Simulation summary

We ran LAK on rhombohedral LiNbO3 (#161) (at 8 gigapascals) and found that its hole effective mass (harmonic mean over directions) is 1.723 m0.
We ran MS2 on orthorhombic MoW2 (#71) (remark: doubtful: it includes the strain energy of another functional's geometry) and found that its E_form is 0.40 eV atom⁻¹.
When cubic TiNb (#221) is calculated with PBEsol, the E_form is 0.07 eV atom⁻¹.
We ran PBEsol on trigonal Zn2STe (#156) (remark: without LO-TO splitting) and found that its highest Γ-point phonon frequency is 298 1/cm.
When unstrained SiC (3-layer polytype, F-43m) is measured, the highest zone-centre phonon is 795 cm⁻¹ (Raman). When wurtzite SiC (biaxial ε_∥ = +3%, (0001) plane) is calculated with PBE (remark: without LO-TO splitting), the highest Γ-point phonon frequency is 793 1/cm.
When hexagonal Li3P (#194) (biaxial ε_∥ = +1%, (11-20) plane) is calculated with LDA, the CBM effective mass is 0.29 m0.
As measured, SbCuS2 (phase not stated) has a band gap of 1.55 eV (300 K, indirect, optical absorption). When trigonal SbCuS2 (#156) is calculated with HSE06, the calculated energy gap is 0.85 eV.
Measurements on Si (P63/mmc) find an optical gap of 1.2 eV (4H, single crystal). We ran rSCAN on 2H-Si and found that its calculated energy gap is 0.61 eV.
Experimentally, ZnO (wurtzite, P63mc) at ambient pressure has a = 3.25, c = 5.206 Å (powder, biosynthesised at pH 12, crystallite size about 15 nm, X-ray diffraction). Experimentally, ZnO (zincite, P63mc) at ambient pressure has a density of 5.6 g/cm³. We ran PBEsol on wurtzite ZnO (at 6 gigapascals) and found that its lattice constant a is 3.191 Å, its cell parameter along the c axis is 5.151 Å, its density ρ is 5.949 g cm⁻³, its average nearest-neighbor distance is 1.945 Å, its shortest Zn–neighbor distance in the first coordination shell is 1.945 Å and its longest Zn–X distance (X = first-shell neighbor) is 1.952 Å.
We ran PBEsol on Ti2VC2N (I4mm) and found that its calculated energy gap is 0.00 eV.
When tetragonal In2AsN (#115) is calculated with PBEsol (remark: doubtful), the near-Fermi-level density of states (DOS, window half-width ≈ 0.4 eV) is 0.163 states/eV per atom.
Experimentally, unstrained BP (sphalerite) has a band gap of 2.1 eV (298 K, approximate). When wurtzite BP (biaxial ε_∥ = +2.4%, (11-20) plane) is calculated with PBE, the calculated energy gap is 1.00 eV.
When trigonal MgZnSSe (#156) is calculated with PBEsol on HSE06 bands+SOC, the orientation-averaged electron mobility at 300 K is 304.3 cm2/V·s, the mobility of electrons within the basal plane at T = 300 K is 309.9 cm2/V·s, the electron mobility (∥ c, 300 K) is 293.2 cm2/V·s, the average in-plane electron mobility at 300 K (strain plane) is 309.9 cm2/V·s, the mobility of electrons along the normal to the strained plane at T = 300 K is 293.2 cm2/V·s and the one-third of the trace of the hole mobility tensor at 300 K is 22.41 cm2/V·s.
When tetragonal ZrGeSb (#129) (constrained to the TiGeSb lattice) is calculated with PBEsol, the average nearest-neighbor distance is 2.725 Å and the average distance from the Zr site to its 9 nearest neighbors is 2.805 Å.
When unstrained Pt (Fm-3m) is measured, the plasma energy is 5.15 eV (Drude fit by eye to infrared optical constants). We ran LDA on fcc Pt (-0.8% strain applied along the [110] axis) and found that its near-Fermi-level density of states (DOS, window half-width ≈ 0.2 eV) is 1.742 states/eV per atom, its mean Fermi speed is 4.464 10⁵ m/s, its intraband plasma frequency ω_p (isotropic average) is 9.049 eV, its bulk resistivity × MFP, directional mean is 3.413 10⁻¹⁶ Ω m², its E_strained − E_unstrained is 0.448 meV atom⁻¹ and its longitudinal stress in uniaxial tension (+) or compression (−) is -1.564 GPa.
In experiments on InP (zincblende, F-43m) at ambient pressure, the band gap is 1.34 eV (300 K, direct). We ran r2SCANh on zinc-blende InP (#216) (at 2 gigapascals) and found that its calculated lowest direct bandgap is 1.774 eV.